First-principles data

- NiTiSi4 (No. 12): r2SCAN meta-GGA length of lattice vector a 6.357 Å, cell length b 3.670 Å, lattice parameter c 15.17 Å
- Mg7Sc (Fm-3m): r2SCAN meta-GGA length of lattice vector a 9.035 Å
- ordered Sn0.1875Ge0.8125 (No. 8): r2SCAN meta-GGA length of lattice vector a 14.30 Å, cell length b 8.294 Å, lattice parameter c 7.165 Å
- Fe6Co4PtNi (P4mm), Ir substituting for Co (site 1 of 4), 12.5% Ir: r2SCAN meta-GGA length of lattice vector a 2.818 Å, lattice parameter c 18.28 Å, average distance from the dopant site to its 8 nearest neighbors 2.526 Å, change in average atomic volume 1.904 %
- ordered Ga0.4Al0.6 (No. 166), substitutional tin on the aluminum site (next to 6 Al and 6 Ga), 1 in 21: r2SCAN meta-GGA length of lattice vector a 2.910 Å, lattice parameter c 34.34 Å, average distance from the dopant site to its 12 nearest neighbors 2.976 Å, change in average atomic volume 2.551 %
- Sc3Se2 (No. 62): r2SCAN meta-GGA length of lattice vector a 10.46 Å, cell length b 3.696 Å, lattice parameter c 10.33 Å
- Zn6VTi (No. 187): r2SCAN meta-GGA length of lattice vector a 5.504 Å, lattice parameter c 4.258 Å
- W3Ta2Si10 (No. 12): r2SCAN meta-GGA length of lattice vector a 12.53 Å, cell length b 3.240 Å, lattice parameter c 10.23 Å, ρ 9.545 g/cm³, mean NN distance 2.621 Å, conventional-cell β 90.09 degrees
- V4GeSiN2 (P-6m2), Ga substituting for Ge, 1 in 4: r2SCAN meta-GGA length of lattice vector a 2.943 Å, lattice parameter c 12.06 Å, average distance from the dopant site to its 12 nearest neighbors 2.798 Å, change in average atomic volume -0.021 %
- Cu2PdSc8 (No. 12): r2SCAN meta-GGA length of lattice vector a 16.01 Å, cell length b 4.736 Å, lattice parameter c 6.320 Å, conventional-cell β 109.2 degrees
- NiPt7 (No. 225), substitutional silver on the nickel site, 1 in 4: r2SCAN meta-GGA length of lattice vector a 7.828 Å, average distance from the dopant site to its 12 nearest neighbors 2.821 Å
- AlGdO3 perovskite: DFT (PBEsol) length of lattice vector a 5.311 Å, cell length b 7.427 Å, lattice parameter c 5.228 Å; vs experiment: a = 5.305, b = 7.449, c = 5.254 Å (295 K, diffraction, on the paper's own axes)
- GaZnAg2Sc4 (No. 166), substitutional hafnium on the scandium site (next to 4 Ag, 3 Ga and 1 Zn), 1 in 16: r2SCAN meta-GGA length of lattice vector a 4.772 Å, lattice parameter c 23.51 Å, average distance from the dopant site to its 8 nearest neighbors 2.923 Å, change in average atomic volume -0.225 %
- GaHg2CuTe4 (No. 82), substitutional magnesium on the copper site, 1 in 5: r2SCAN meta-GGA length of lattice vector a 6.377 Å, lattice parameter c 12.51 Å, average distance from the dopant site to its 4 nearest neighbors 2.785 Å, change in average atomic volume 2.218 %
- A15 PtMo3, substitutional iron on the platinum site, 1 in 8: r2SCAN meta-GGA length of lattice vector a 4.976 Å, average distance from the dopant site to its 12 nearest neighbors 2.741 Å, change in average atomic volume -0.521 %
- AlBaP2O8 (No. 164), substitutional tellurium on the phosphorus site, 16.7% Te: r2SCAN meta-GGA length of lattice vector a 4.979 Å, lattice parameter c 7.476 Å, average distance from the dopant site to its 4 nearest neighbors 1.812 Å, change in average atomic volume -1.039 %
- ordered Ta0.5Nb0.5P (No. 5): r2SCAN meta-GGA length of lattice vector a 4.710 Å, cell length b 11.43 Å, lattice parameter c 7.445 Å
- Sn2CdPb3Te6 (No. 6): DFT (PBEsol) length of lattice vector a 6.340 Å, cell length b 6.337 Å, lattice parameter c 9.972 Å
- MoTaSe3Te (No. 8): r2SCAN+D3(BJ) length of lattice vector a 13.42 Å, cell length b 3.437 Å, lattice parameter c 11.85 Å, ρ 7.823 g/cm³, mean NN distance 2.578 Å, conventional-cell β 94.88 degrees
- Nb3Ti (No. 225), substitutional scandium on the titanium site, 1 in 8: r2SCAN meta-GGA length of lattice vector a 6.591 Å, average distance from the dopant site to its 8 nearest neighbors 2.921 Å, change in average atomic volume 0.898 %
- Ni2AuSe3 (P-3m1), Pt substituting for Ni (6-fold site), 1 in 12: r2SCAN meta-GGA length of lattice vector a 7.077 Å, lattice parameter c 5.026 Å, average distance from the dopant site to its 6 nearest neighbors 2.529 Å, change in average atomic volume 1.370 %
- NiFe7 (No. 123), substitutional cobalt on the nickel site, 1 in 4: DFT (PBEsol) (remark: doubtful) length of lattice vector a 4.872 Å, lattice parameter c 3.452 Å, average distance from the dopant site to its 12 nearest neighbors 2.437 Å, change in average atomic volume -0.284 %
- VScO4 (No. 63), substitutional titanium on the vanadium site, 1 in 6: r2SCAN meta-GGA length of lattice vector a 5.687 Å, cell length b 8.450 Å, lattice parameter c 6.528 Å, average distance from the dopant site to its 4 nearest neighbors 1.813 Å, change in average atomic volume 0.467 %
- AuO (No. 14): HSE06 hybrid DFT length of lattice vector a 5.894 Å, cell length b 3.867 Å, lattice parameter c 5.582 Å